First-principles data

We ran MS1 on BaIrPdO6 (P312) (-1.6% biaxial strain in the (0001) plane) and found that its largest atomic spin magnetic moment is 1.403 Bohr magnetons, its strain energy E_s is 5.136 meV per atom and its ⟨σ_∥⟩ (tension positive) is -3.230 GPa.

When ordered In0.375Ga0.625Se0.625S0.375 (No. 156) is calculated with MACE-MPA-0+D3(BJ) (machine-learned potential), the minimum optical phonon frequency ω_min at the Γ point (imaginary modes negative) is 15.42 cm⁻¹.

We ran DFT-r2SCAN on La2Fe2Al2C (C2/m) (+1.6% biaxial strain in the (001) plane) (remark: without LO-TO splitting) and found that its top zone-centre optical mode is 838 cm⁻¹.

We ran r2SCAN+D3(BJ) on Pt2S2Se4Sn (No. 5) (remark: doubtful) and found that its m_e* is 0.68 m₀.

When La2O5SrZn (No. 140) is calculated with DFT-r2SCAN, the direction-averaged optical dielectric constant is 4.341, the direction-averaged n(0) is 2.083 and the birefringence Δn (n_e − n_o) is -0.049.

When AsBi3Nb2Ta2 (No. 25) is calculated with PET-OMat-S (machine-learned potential), the G_Hill is 49.97 GPa, the Young's modulus (Voigt–Reuss–Hill average) is 131.8 GPa, the Poisson's ratio (Voigt–Reuss–Hill average) is 0.319, the aggregate compressional wave velocity V_P is 3.994 km s⁻¹, the transverse elastic wave velocity in the polycrystal is 2.060 km s⁻¹ and the elastic-constant Debye temperature T_D is 245.0 K.

We ran DFT-r2SCAN on ordered InP0.25As0.25Sb0.5 (No. 160) (at 1.5 GPa) and found that its minimum optical phonon frequency ω_min at the Γ point (imaginary modes negative) is 28.27 cm⁻¹.

When AsBaO3 (No. 160) is calculated with DFT-PBEsol (remark: doubtful: two programs disagree under PBEsol), the calculated electronic band gap is 1.58 eV.

We ran DFT-HSE06 on PbTaF6 (R-3) and found that its calculated electronic band gap is 0.00 eV.

We ran DFT-r2SCAN on Mg2Cd3Te5 (R3m) and found that its V/N is 34.7 Å3/atom.

We ran DFT-PBEsol on InLuO8W2 (No. 164) and found that its V/N is 18.7 Å3/atom.

We ran DFT-r2SCAN on CrInO2 (No. 166) and found that its formation energy is -1.88 eV/atom.

We ran DFT-PBEsol on Ag2As2BrH6I (No. 6) and found that its elastic-constant Debye temperature T_D is 122.4 K.

We ran MACE-MPA-0 (machine-learned potential) on CrGe (No. 198) (+0.5% biaxial strain in the (001) plane) (remark: without LO-TO splitting) and found that its top zone-centre optical mode is 251 cm⁻¹.

When chalcopyrite GeMgP2 (-1% biaxial strain in the (100) plane) is calculated with DFT-HSE06, the V/N is 21.8 Å3/atom.

When AgBiI6In2 (No. 146) is calculated with AM05, the direction-averaged hole mass m_h (harmonic mean) is 1.615 m₀, the G_Hill is 2.98 GPa, the Young's modulus (Voigt–Reuss–Hill average) is 8.57 GPa, the C11 is 29.72 GPa and the C12 is 25.21 GPa.

When S5SeV3 (No. 8) is calculated with optB88-vdW, the density of electronic states g(E) within roughly 0.2 eV on either side of the Fermi level is 0.553 states/eV per atom.

We ran PET-OMAD-S (machine-learned potential) on AlCa2Zn (No. 63) and found that its G_Hill is 21.03 GPa, its Young's modulus (Voigt–Reuss–Hill average) is 53.43 GPa, its Poisson's ratio (Voigt–Reuss–Hill average) is 0.270, its aggregate compressional wave velocity V_P is 4.745 km s⁻¹, its transverse elastic wave velocity in the polycrystal is 2.662 km s⁻¹ and its elastic-constant Debye temperature T_D is 305.2 K.

When AgCu8 (I4/mmm) is calculated with PET-OMAD-S (machine-learned potential), the minimum optical phonon frequency ω_min at the Γ point (imaginary modes negative) is 60.64 cm⁻¹.

We ran DFT-PBEsol on RbSe4TlY2 (No. 187) and found that its formation energy is -1.56 eV/atom.

We ran DFT-PBEsol on CsIr3Rb2Te6 (No. 8) and found that its G_Hill is 26.55 GPa, its Young's modulus (Voigt–Reuss–Hill average) is 67.45 GPa, its Poisson's ratio (Voigt–Reuss–Hill average) is 0.270, its aggregate compressional wave velocity V_P is 3.285 km s⁻¹ and its transverse elastic wave velocity in the polycrystal is 1.844 km s⁻¹.

When Ti2NiAl3 (R-3m) is calculated with PBEsol+SOC, the density of electronic states g(E) within roughly 0.2 eV on either side of the Fermi level is 1.091 states/eV per atom.

We ran DFT-PBEsol on AlPSi (No. 156) (-3% biaxial strain in the (0001) plane) and found that its V/N is 19.5 Å3/atom.

We ran DFT-PBEsol on InMnV (No. 107) and found that its C13 is 126.9 GPa, its C33 is 210.8 GPa, its C44 is 87.21 GPa, its Poisson's ratio (Voigt–Reuss–Hill average) is 0.297, its aggregate compressional wave velocity V_P is 5.669 km s⁻¹ and its transverse elastic wave velocity in the polycrystal is 3.048 km s⁻¹.

When B5As2P3 (R3m) is calculated with DFT-HSE06, the calculated electronic band gap is 1.70 eV.

We ran PET-OMAD-S (machine-learned potential) on rhombohedral BaO3Ti and found that its bulk modulus K is 115 GPa. In experiments on BaO3Ti (R3m), the bulk modulus is 124 GPa (rhombohedral perovskite, 175 K, high-pressure neutron powder diffraction).

When Al5CoLa (No. 123) is calculated with M11-L, the calculated electronic band gap is 0.00 eV.

We ran r2SCAN+SOC on Si4VW (No. 129) and found that its density of electronic states g(E) within roughly 0.4 eV on either side of the Fermi level is 0.284 states/eV per atom.

We ran DFT-PBEsol on CLu8Si5 (No. 82) (on the lattice of Sc8Si5C) and found that its density of electronic states g(E) within roughly 0.4 eV on either side of the Fermi level is 0.412 states/eV per atom.

We ran DD-PBE0 on CuLa2LiO2Se2 (No. 115) and found that its calculated smallest direct gap is 3.163 eV.

We ran PET-OMat-S (machine-learned potential) on Mo4Pt3Ag (Cmm2) and found that its G_Hill is 107.8 GPa, its Young's modulus (Voigt–Reuss–Hill average) is 281.4 GPa, its Poisson's ratio (Voigt–Reuss–Hill average) is 0.305, its aggregate compressional wave velocity V_P is 5.175 km s⁻¹, its transverse elastic wave velocity in the polycrystal is 2.740 km s⁻¹ and its elastic-constant Debye temperature T_D is 365.2 K.

We ran DFT-PBEsol on Br2ClK3 (No. 164) (at 1 GPa) and found that its calculated electronic band gap is 4.58 eV.